Calculated properties

As measured, LaCrSb3 (Pbcm) has a net moment of 0.322 μB/atom (roughly, in 5 T along the easy axis, at 2 K, by SQUID magnetometry, on a single crystal).
Task: estimate the PBE result for orthorhombic LaCrSb₃ (#57).
Answer: net magnetization 0.00 Bohr magnetons per atom

As measured, Cs2CrO4 (Pnma) has a density of 4.237 g/cm³.
Q: What does PBE give for Cs2CrO4 (P-3m1)?
A: The theoretical density is 3.82 g/cm^3, the E_hull (compound itself excluded from the hull) is 25 meV/atom and the cohesive energy per atom is 4.61 eV/atom.

In experiments on Fe3S4 (Fd-3m), the density is 4.079 g/cm³ (greigite, calculated from X-ray cell).
Q: What does PBE give for Fe3S4 (Fd-3m)?
A: The theoretical density is 4.63 g/cm^3, the E_hull (compound itself excluded from the hull) is 137 meV/atom, the cohesive energy per atom is 4.24 eV/atom and the density of states at the Fermi level is 0.81 per eV per atom.

Q: What does r2SCANh give for Li3TlO2 (P21/m)?
A: The V/N is 12.0 A^3/atom.

Task: estimate the HSE06 result for monoclinic BaLaBr₅ (#11).
Answer: theoretical minimum direct band gap 4.18 eV

Q: What does r2SCAN give for orthorhombic MgBeF₄ (#63)?
A: The theoretical density is 2.87 g/cm^3, the E_hull (compound itself excluded from the hull) is 35 meV/atom and the cohesive energy per atom is 5.14 eV/atom.

Task: estimate the r2SCAN result for hexagonal Hf₃Ti₂Ga₄ (#193).
Answer: theoretical bandgap energy 0.00 eV

Q: What does r2SCAN give for tetragonal Nb₂OsB₂ (#127)?
A: The formation energy from the elements is -0.66 eV/atom.